Calculated properties

r2SCAN predicts that ilmenite-type magnesium metagermanate [#148] (at 600 K) has a percentage ratio of third-order to harmonic forces under classical thermal sampling of 17, a percentage contribution of four-phonon processes to the scattering of heat-carrying phonons of 6 and a 100 × κ_C/(κ_P + κ_C) of 9.
HSE06+SOC gives holes in Cr2CaSrO8 [#119] (remark: The holes are so heavy that they may hop rather than move in bands, which the calculation assumes) a Seebeck coefficient at 600 K and a carrier concentration of 1e+18 cm⁻³ of 850 μV K⁻¹, a Seebeck coefficient at 600 K and a carrier concentration of 1e+19 cm⁻³ of 652 μV K⁻¹, a Seebeck coefficient at 600 K and a carrier concentration of 1e+20 cm⁻³ of 454 μV K⁻¹ and a Seebeck coefficient at 600 K and a carrier concentration of 1e+21 cm⁻³ of 262 μV K⁻¹.
r2SCAN gives In5S5Cl [#11] a max. polar LO freq. of 333 cm^-1.
r2SCAN gives Sc5YN6 [#12] (at 600 K) a phonon frequency at which cumulative κ_lat reaches 50% of the total of 100 cm^-1 and a phonon frequency at which cumulative κ_lat reaches 90% of the total of 321 cm^-1.
Experiment gives Ga0.5Al0.5N (alloy, P63mc) an electronic permittivity of 4.4 (film, in the basal plane, infrared ellipsometry). r2SCAN gives ordered Ga0.5Al0.5N [#26] a most intense Raman peak of 581 cm^-1, a Raman peak area percent (strongest line) of 20, a Raman efficiency dS/dΩ of the most intense line of 31 ×10⁻⁹ per cm per sr, a Raman efficiency summed over all modes of 160 ×10⁻⁹ per cm per sr and a mean optical dielectric constant of 4.76.
r2SCAN predicts that ZnY6Ge2S14 [#143] has a refractive index n_⊥ for polarisation normal to c of 2.591 and a refractive index for polarisation parallel to the c-axis of 2.633.
r2SCAN+U+rVV10 and HSE06 gives NiCo5O12 [P-1] an optical dielectric constant of 8.36, an ε_ion of 3.45, a refractive index n of 2.89, a birefringence δ of 1.485, a sub-gap reflectivity R of 0.236 and a clamped-ion polarisability of 30.0 Å³ per formula unit.
r2SCAN gives MgCdS2 [P-4m2] a highest longitudinal piezoelectric constant e of 0.35 C/m², an effective d_33 along the optimum direction of 6.1 pC/N, a largest shear piezoelectric modulus d of 11.2 pC/N, a hydrostatic piezoelectric strain coefficient (magnitude) of 0.0 pC/N, a highest longitudinal piezoelectric coefficient g of 88.2 mV m/N and a maximum thickness-mode electromechanical coupling coefficient k_t² of 1.8 %.
r2SCAN+SOC gives electrons in Na2Te [Fm-3m] a maximum power factor per unit relaxation time (PF/τ) for Seebeck magnitudes ≥ 100 μV/K at 900 K of 9.9 ×10¹⁰ W/(m K² s).
r2SCAN+U gives CrAlMgO4 [#74] a phonon free energy at 50 K of 83 meV atom⁻¹, a phonon free energy at 100 K of 83 meV atom⁻¹, a phonon free energy at 200 K of 79 meV atom⁻¹, a phonon free energy at 298 K of 69 meV atom⁻¹, a phonon free energy at 600 K of 7 meV atom⁻¹ and a phonon free energy at 1000 K of -130 meV atom⁻¹.
r2SCAN predicts that Ba3BO3P [#194] has a maximum phonon frequency of 1249 cm^-1, a highest zone-centre LO frequency of 1246 cm^-1, an average phonon wavenumber of 324 cm^-1, a T_D derived from the average phonon frequency of 622 K, a maximum phonon gap of 296 cm^-1 and a phonon zero-point energy E_ZP of 60.3 meV atom⁻¹.
r2SCAN+SOC gives electrons in CuLaCaSe2S [#63] a Seebeck coefficient at 900 K and a carrier concentration of 1e+18 cm⁻³ of -616 μV K⁻¹, a Seebeck coefficient at 900 K and a carrier concentration of 1e+19 cm⁻³ of -418 μV K⁻¹, a Seebeck coefficient at 900 K and a carrier concentration of 1e+20 cm⁻³ of -226 μV K⁻¹ and a Seebeck coefficient at 900 K and a carrier concentration of 1e+21 cm⁻³ of -72 μV K⁻¹.